We ran r2SCAN on an Au-on-Ti substitution (AuTi) in δ′-Ti$_{2}$N (on 1 of 20 sublattice sites) and found that its lattice parameter along the a axis is 4.151 Å, its unit cell dimension c is 8.894 Å, its doped-site bond distance d$_{avg}$, averaged over the 3 nearest neighbours is 2.450 Å and its change in average atomic volume is 1.534 %.

When hexagonal YZrB$_{4}$ (P6/mmm) is calculated with r2SCAN, the lattice parameter along the a axis is 3.219 Å, the unit cell dimension c is 7.449 Å, the mass density is 5.549 g/cm3, the mean NN distance is 2.116 Å and the shortest nearest-neighbor distance is 1.858 Å.

When a P-on-Se substitution (PSe) (next to 2 Bi, 1 La and 3 Li) in monoclinic Li$_{2}$LaBiSe$_{4}$ (P2/m) (on 1 of 16 sublattice sites) is calculated with r2SCAN, the lattice parameter along the a axis is 6.982 Å, the cell parameter along the b axis is 4.201 Å, the unit cell dimension c is 7.258 Å, the doped-site bond distance d$_{avg}$, averaged over the 6 nearest neighbours is 2.878 Å and the change in average atomic volume is -0.893 %.

We ran r2SCAN on monoclinic Pd$_{7}$Sn$_{8}$ (P2/m) and found that its lattice parameter along the a axis is 5.565 Å, its cell parameter along the b axis is 4.249 Å, its unit cell dimension c is 13.02 Å, its mass density is 9.340 g/cm3, its mean NN distance is 2.721 Å and its ∠(a, c) of the conventional cell is 101.9 degrees.

When a Ru-on-Fe substitution (RuFe) in tetragonal Fe$_{2}$PdNi (I4/mmm) (on 1 of 16 sublattice sites) is calculated with PBEsol, the lattice parameter along the a axis is 3.618 Å, the unit cell dimension c is 7.390 Å, the doped-site bond distance d$_{avg}$, averaged over the 12 nearest neighbours is 2.589 Å and the change in average atomic volume is 0.690 %.

We ran r2SCAN on rhombohedral Hf$_{2}$CSe (R3m) and found that its lattice parameter along the a axis is 3.415 Å, its unit cell dimension c is 18.80 Å, its mass density is 11.76 g/cm3, its mean NN distance is 2.409 Å and its shortest nearest-neighbor distance is 2.264 Å.

When a Cd-on-In substitution (CdIn) in tetragonal ordered BaIn$_{0.5}$Ga$_{1.5}$Ge$_{2}$ (P-4m2) (on 1 of 4 sublattice sites) is calculated with r2SCAN, the lattice parameter along the a axis is 4.863 Å, the unit cell dimension c is 10.11 Å, the doped-site bond distance d$_{avg}$, averaged over the 4 nearest neighbours is 2.769 Å and the change in average atomic volume is -0.524 %.

When an Y-on-Ba substitution (YBa) in orthorhombic BaSrSi (Pnma) (on 1 of 8 sublattice sites) is calculated with r2SCAN, the lattice parameter along the a axis is 8.338 Å, the cell parameter along the b axis is 5.180 Å, the unit cell dimension c is 9.786 Å, the average distance from the dopant site to its nearest neighbor is 2.966 Å and the change in average atomic volume is -2.611 %.

We ran r2SCAN on Sr4In2Au6SnGe7 (I-42m) (remark: doubtful: the k-mesh, or the interpolation on it, may be too coarse) and found that its lattice parameter along the a axis is 6.285 Å and its unit cell dimension c is 22.81 Å.

We ran r2SCAN on an Ag-on-Zn substitution (AgZn) (site 1 of 3) in trigonal TiNi$_{3}$Zn$_{2}$ (P-3m1) (on 1 of 12 sublattice sites) and found that its lattice parameter along the a axis is 4.099 Å, its unit cell dimension c is 10.03 Å, its doped-site bond distance d$_{avg}$, averaged over the 8 nearest neighbours is 2.619 Å and its change in average atomic volume is 0.926 %.

We ran PBEsol on a (100) film of PdAu2Sn6 (about 10 Å thick (on the ordered crystal's own axes)) and found that its lattice parameter along the a axis is 4.862 Å, its cell parameter along the b axis is 9.393 Å, its mean NN distance is 2.746 Å and its thickness between the outermost atoms is 9.472 Å.

We ran r2SCAN on a Zr-on-Nb substitution (ZrNb) in trigonal Ti$_{3}$Ta$_{4}$NbC$_{4}$ (P3m1) (on 1 of 4 sublattice sites) and found that its lattice parameter along the a axis is 3.098 Å, its unit cell dimension c is 19.77 Å, its doped-site bond distance d$_{avg}$, averaged over the 3 nearest neighbours is 2.275 Å and its change in average atomic volume is 0.654 %.

We ran r2SCAN on a Li-on-Ag substitution (LiAg) (next to 8 Ag and 4 Au) in tetragonal Au$_{2}$Ag$_{3}$ (I4/mmm) (on 1 of 15 sublattice sites) and found that its lattice parameter along the a axis is 2.881 Å, its unit cell dimension c is 20.74 Å, its doped-site bond distance d$_{avg}$, averaged over the 12 nearest neighbours is 2.875 Å and its change in average atomic volume is -0.673 %.

We ran r2SCAN on a Zn-on-In substitution (ZnIn) in tetragonal Hf$_{2}$Nb$_{2}$In (I4/mmm) (on 1 of 5 sublattice sites) and found that its lattice parameter along the a axis is 3.416 Å, its unit cell dimension c is 17.14 Å, its doped-site bond distance d$_{avg}$, averaged over the 14 nearest neighbours is 3.189 Å and its change in average atomic volume is -1.350 %.

When monoclinic Fe$_{2}$Ni$_{3}$ (C2/m) is calculated with r2SCAN, the lattice parameter along the a axis is 7.857 Å, the cell parameter along the b axis is 3.513 Å, the unit cell dimension c is 5.562 Å, the mass density is 8.625 g/cm3, the mean NN distance is 2.457 Å and the ∠(a, c) of the conventional cell is 133.8 degrees.

When Re substituting for Pt in 1T-PtS2 (P-3m1) (1 in 9) is calculated with r²SCAN+rVV10, the lattice parameter along the a axis is 3.546 Å, the unit cell dimension c is 5.220 Å, the doped-site bond distance d$_{avg}$, averaged over the 6 nearest neighbours is 2.424 Å and the change in average atomic volume is 1.424 %.

When an Ag-on-Mg substitution (AgMg) in hexagonal ordered CaMg$_{0.5}$Zn$_{1.5}$ (P6$_{3}$/mmc) (on 1 of 6 sublattice sites) is calculated with r2SCAN, the lattice parameter along the a axis is 5.689 Å, the unit cell dimension c is 9.111 Å, the doped-site bond distance d$_{avg}$, averaged over the 6 nearest neighbours is 2.797 Å and the change in average atomic volume is -1.212 %.

When Zn substituting for Cu in Ag2CuSbTe4 (I-42m) (1 in 5) is calculated with r2SCAN, the lattice parameter along the a axis is 6.261 Å, the unit cell dimension c is 12.91 Å, the doped-site bond distance d$_{avg}$, averaged over the 4 nearest neighbours is 2.668 Å and the change in average atomic volume is 0.967 %.

We ran r2SCAN on tetragonal Hf$_{2}$MoRu (P4/mmm) and found that its lattice parameter along the a axis is 3.249 Å, its unit cell dimension c is 6.618 Å, its mass density is 13.16 g/cm3, its mean NN distance is 2.821 Å and its shortest nearest-neighbor distance is 2.811 Å.

We ran r2SCAN on orthorhombic Ni$_{2}$SnSb (Pbcm) and found that its lattice parameter along the a axis is 7.920 Å, its cell parameter along the b axis is 6.802 Å, its unit cell dimension c is 5.048 Å, its mass density is 8.739 g/cm3, its mean NN distance is 2.556 Å and its shortest nearest-neighbor distance is 2.524 Å.

We ran r2SCAN on a P-on-N substitution (PN) (next to 6 Al) in rhombohedral ordered In$_{0.375}$Ga$_{0.125}$Al$_{0.5}$N (R-3m) (with 12.5% phosphorus) and found that its lattice parameter along the a axis is 3.104 Å, its unit cell dimension c is 63.03 Å, its doped-site bond distance d$_{avg}$, averaged over the 6 nearest neighbours is 2.453 Å and its change in average atomic volume is 9.370 %.

We ran r2SCAN on orthorhombic LaTaN$_{2}$O (Pmc2$_{1}$) and found that its lattice parameter along the a axis is 8.151 Å, its cell parameter along the b axis is 5.704 Å and its unit cell dimension c is 5.732 Å.

When a Ga-on-Si substitution (GaSi) in GSO (Gd$_{2}$SiO$_{5}$) (on 1 of 4 sublattice sites) is calculated with PBEsol, the lattice parameter along the a axis is 9.202 Å, the cell parameter along the b axis is 6.978 Å, the unit cell dimension c is 6.747 Å, the doped-site bond distance d$_{avg}$, averaged over the 4 nearest neighbours is 1.835 Å and the change in average atomic volume is 1.879 %.

When L12 Fe$_{3}$Ga is calculated with r2SCAN, the lattice parameter along the a axis is 3.642 Å. In the lab, it shows a = 3.679 Å (diffraction).

We ran r2SCAN on tetragonal CaPd$_{2}$PAs (I4mm) and found that its lattice parameter along the a axis is 4.212 Å, its unit cell dimension c is 10.01 Å, its mass density is 6.711 g/cm3, its mean NN distance is 2.533 Å and its shortest nearest-neighbor distance is 2.317 Å.

When As substituting for S (site 1 of 4) in Zr2TiVS8 (P-3m1) (1 in 24) is calculated with r²SCAN+D3(BJ), the lattice parameter along the a axis is 3.527 Å, the unit cell dimension c is 22.65 Å, the doped-site bond distance d$_{avg}$, averaged over the 3 nearest neighbours is 2.563 Å and the change in average atomic volume is -0.615 %.

We ran r2SCAN on an As-on-S substitution (AsS) in orthorhombic Ag$_{2}$HgSnS$_{2}$Se$_{2}$ (Fmm2) (with 12.5% arsenic) and found that its lattice parameter along the a axis is 8.288 Å, its cell parameter along the b axis is 8.395 Å, its unit cell dimension c is 12.17 Å, its doped-site bond distance d$_{avg}$, averaged over the 4 nearest neighbours is 2.570 Å and its change in average atomic volume is 0.237 %.

We ran r2SCAN on a Bi-on-Sr substitution (Bi$_\text{Sr}$) in K2NiF4-type Sr$_{2}$VO$_{4}$ (on 1 of 10 sublattice sites) and found that its lattice parameter along the a axis is 3.791 Å, its unit cell dimension c is 12.78 Å, its doped-site bond distance d$_{avg}$, averaged over the 9 nearest neighbours is 2.622 Å and its change in average atomic volume is 0.388 %.

When tetragonal PtCo$_{2}$CuRu$_{4}$ (P4mm) is calculated with PBEsol, the lattice parameter along the a axis is 2.619 Å, the unit cell dimension c is 14.68 Å, the mass density is 12.88 g/cm3, the mean NN distance is 2.557 Å and the average distance from Co to its 12 nearest neighbors is 2.564 Å.

We ran r²SCAN+D3(BJ) on an As-on-Se substitution (AsSe) (site 3 of 3) in hexagonal NbMo$_{3}$S$_{2}$Se$_{6}$ (P-6m2) (on 1 of 18 sublattice sites) and found that its lattice parameter along the a axis is 3.310 Å, its unit cell dimension c is 25.36 Å, its doped-site bond distance d$_{avg}$, averaged over the 3 nearest neighbours is 2.519 Å and its change in average atomic volume is -0.705 %.

When RbCrSe2 (R3m) is calculated with r2SCAN, the lattice parameter along the a axis is 3.850 Å and the unit cell dimension c is 23.26 Å.

We ran r2SCAN on monoclinic In$_{2}$AlN$_{2}$P (Pm) and found that its lattice parameter along the a axis is 6.232 Å, its cell parameter along the b axis is 3.567 Å and its unit cell dimension c is 8.910 Å.